First-principles data

tetragonal Ba8CuZn7As8F8 (space group I-4m2) was studied in r2SCANh, where its theoretical band gap equals 0.00 eV.
Within the study of adsorption in HSE06+D4 (starting from r2SCAN's structures), tetragonal SrBe2P2(103) surface (space group I4/mmm) is found to have an energy change on oxygen adsorption using the HSE06 hybrid functional with Grimme's D4 dispersion of -0.11 eV, an energy change on sulfur adsorption using the HSE06 hybrid functional with Grimme's D4 dispersion of -0.75 eV and a difference in adsorption energies ΔE_ads(O) − ΔE_ads(S) from D4-corrected HSE06 of 0.644 eV.
Within HSE06, orthorhombic lithium cobalt arsenate (space group Pnma) is found to have a theoretical band gap of 4.00 eV.
trigonal Mg2Al2S5 (space group P-3m1) was studied in DD-RSH-CAM, where its theoretical band gap equals 3.66 eV.
The (210) surface of NbPdSi (space group Pnma) was studied in LDA, where its surface energy equals 2.23 J m⁻².
Heusler Ni2VAl(331) surface (no spin) was studied in PBEsol, where its E_vac − E_F equals 4.66 eV.
The (001) surface of Ta3Al (space group Cmcm) was studied in r2SCAN (remark: on (001), O next to Ta, H to Al and Ta), where its dissociative chemisorption energy of H2O with fragments on neighbouring sites at the r²SCAN level equals -2.22 eV.
Within r2SCAN, hexagonal LuNi4B(11-22) surface (space group P6/mmm) (no spin) is found to have an E_vac − E_F of 4.22 eV.
Within r2SCAN+rVV10, rhombohedral HfGe2Te4 (space group R-3m) is found to have a D_calc of 6.75 g/cm³, a signed distance to the hull of all other phases (positive above) of 32 meV atom⁻¹, a crystal binding energy relative to isolated atoms of 3.97 eV atom⁻¹ and an electronic DOS g(E_F) of 0.19 per eV per atom.
tetragonal Mn6Zn2CN (space group P4/mmm) was studied in r2SCAN, where its D_calc equals 6.45 g/cm³, its signed distance to the hull of all other phases (positive above) equals -7 meV atom⁻¹, its crystal binding energy relative to isolated atoms equals 3.72 eV atom⁻¹ and its electronic DOS g(E_F) equals 0.36 per eV per atom.
Within HSE06, triclinic CrB11S12O54 (space group P1) is found to have a theoretical band gap of 4.19 eV.
Within r2SCAN+rVV10, tetragonal tin tetrafluoride (space group I4/mmm) is found to have a volume per atom of 12.7 Å³ per atom. Measurements on it find a volume of 13.01 Å³/atom (diffraction).